DFT results

YGaN2 [P-4m2], at 5 GPa by hybrid DFT (HSE06) -> calculated band gap 1.58 eV
graphite (C) [P63/mmc], +0.5% biaxial strain in the (0001) plane by hybrid DFT (HSE06) -> calculated band gap 0.00 eV; vs measured: unstrained C (graphite, P63/mmc): band gap 0.0 eV (0 K)
K4ZnAs2 [R-3m], (0001) in-plane biaxial strain of +1% by DFT-PBEsol -> calculated band gap 0.72 eV
geikielite (magnesium metatitanate), under 7.5 GPa pressure by mBJ -> calculated band gap 4.70 eV; vs measured: MgTiO3 (R-3) at ambient pressure: band gap 3.7 eV (298 K)
zinc blende aluminium phosphide [F-43m], sheared by +1.5% between the [001] and [110] axes by hybrid DFT (HSE06) -> calculated band gap 2.24 eV; vs measured: unstrained AlP (F-43m): band gap 2.5 eV
BeTe [F-43m], -2% uniaxial strain along [111] by hybrid DFT (HSE06) -> calculated band gap 2.42 eV; vs measured: unstrained BeTe (F-43m): band gap 2.8 eV
ZrGeC2 [R3m] by SCAN -> calculated band gap 1.46 eV
sodium hexafluoroantimonate(V) [Fm-3m], uniaxial strain ε = -1.5% along [111] by DFT (r2SCAN) -> calculated band gap 6.11 eV
Zn2STe [P3m1] by DFT-PBEsol -> calculated band gap 0.23 eV; vs measured: ZnS0.5Te0.5 (alloy): band gap 2.36 eV
hexagonal zinc(II) sulfide, under 16 GPa pressure by WC -> calculated band gap 2.79 eV; vs measured: ZnS (2H, P63mc) at ambient pressure: band gap 3.91 eV (2 K, gap at Gamma)
Pb2SnSTe2 [P-3m1] by hybrid DFT (HSE06) -> calculated band gap 0.48 eV
gamma-cuprous bromide [F-43m] by GW (G₀W₀@PBE) -> calculated band gap 1.30 eV; vs measured: band gap 3.0 eV
KYS2 [R-3m], +1.5% biaxial strain in the (0001) plane, other dimensions held by PW91 -> calculated band gap 2.43 eV; vs measured: KYS2 (R-3m): band gap 4.01 eV (doped, band edge in photoluminescence excitation)
AgAuSn [R3m] by DFT-PBEsol -> calculated band gap 0.00 eV
GeSiC2 [P-4m2] by B3LYP -> calculated band gap 3.17 eV
Mo3TiN4 [Pm-3m], cell parameters taken from Hf3TiN4 by vdW-DF-cx -> calculated band gap 0.00 eV
ZnAl2O4 spinel [Fd-3m], +2.4% uniaxial strain along [001] by DFT (LDA) -> calculated band gap 4.12 eV
CaZn2As2 [P-3m1], at 2 GPa by HSE06@PBE -> calculated band gap 1.30 eV
half-Heusler TiNiSi, under 10 GPa pressure by GW (G₀W₀@PBE) -> calculated band gap 1.20 eV
hcp Sc [P63/mmc], at 1.5 GPa by DFT (r2SCAN) -> calculated band gap 0.00 eV; vs measured: Sc (P63/mmc) at ambient pressure: band gap 0 eV (a metal, no gap)
wurtzite AlN [P63mc], -1.2% biaxial strain in the (0001) plane by hybrid DFT (HSE06) -> calculated band gap 5.75 eV; vs measured: unstrained AlN (wurtzite, P63mc): band gap 6.3 eV (298 K)
LaOs2Si2 [I4/mmm], on the lattice of LaCo2Si2 by DFT (LDA) -> calculated band gap 0.00 eV
AlBAs2 [R3m] by HSE06@PBE -> calculated band gap 1.09 eV
rock salt silver(I) chloride [Fm-3m], under 4 GPa pressure by GW (G₀W₀@PBE) -> calculated band gap 2.06 eV; vs measured: AgCl (Fm-3m) at ambient pressure: band gap 3.2 eV (298 K)